DFT results

formula	symmetry	system	method	result	expt.
2H-Ge	-	under biaxial strain of +2.4% in the (11-20) plane	SevenNet-l3i5 (machine-learned potential)	volume per atom 24.6 Å^3/atom	unstrained Ge (Fd-3m): volume 22.64 Å³/atom (298 K, diffraction)
CaMoO4	P2/c	-	r2SCAN+D3(BJ)-ATM	volume per atom 12.7 Å^3/atom	CaMoO4 (I41/a): volume 12.98 Å³/atom (diffraction)
ScGaO3	C2/m	-	hybrid DFT (HSE06)	volume per atom 13.4 Å^3/atom	-
tetragonal ordered Si0.5Ge0.5O2	I-4	(1,1) superlattice	DFT (r2SCAN)	density ρ 2.973 g/cm³; mean NN distance 1.641 Å; unit cell dimension a 4.968 Å; c-axis lattice parameter 7.454 Å; average bond length from Si to its 4 closest atoms 1.622 Å; average bond length from Ge to its 4 closest atoms 1.738 Å	-
orthorhombic PbZnS2 (lead zinc sulfide)	Pmn21	1 GPa	DFT (PBEsol)	lowest ω_opt(Γ) (< 0 if imaginary) 17.85 cm-1	-
monoclinic ordered Sn0.75Ge0.25Se	Cm	0.5 GPa	DFT (PBEsol)	volume per atom 29.6 Å^3/atom	-
MgY2HfO6	R-3	-	DFT (r2SCAN)	density ρ 6.381 g/cm³; mean NN distance 2.100 Å; unit cell dimension a 5.594 Å; c-axis lattice parameter 13.73 Å; mean bond length between the Y site and its 3 nearest neighbours 2.214 Å	-
cubic ScHfRuPt intermetallic	F-43m	-	DFT (PBEsol)	DOS within ~0.2 eV of EF 0.716 states/eV per atom; average Fermi velocity 4.694 10⁵ m/s; Drude ħω_p (rms average over x, y and z) 5.410 eV; ⟨ρλ⟩ (orientational average) 9.533 10⁻¹⁶ Ω m²	-
TiS3	Cmcm	-	r2SCAN+D3(BJ)	lowest ω_opt(Γ) (< 0 if imaginary) 70.54 cm-1	-
hexagonal ZrNiP (zirconium nickel phosphide)	P-6m2	-	PET-OMat-S (machine-learned potential)	elastic stiffness constant C44 111.6 GPa; Poisson's ratio (Hill) 0.267; polycrystalline longitudinal sound velocity 6.733 km s⁻¹; polycrystalline transverse sound velocity 3.795 km s⁻¹; elastic Debye temperature θD 511.8 K	-
Ag3Te2	P4mm	-	hybrid DFT (HSE06)	volume per atom 25.3 Å^3/atom	-
MoRh6Al	P4/mmm	-	r2SCAN+SOC	volume per atom 13.8 Å^3/atom	-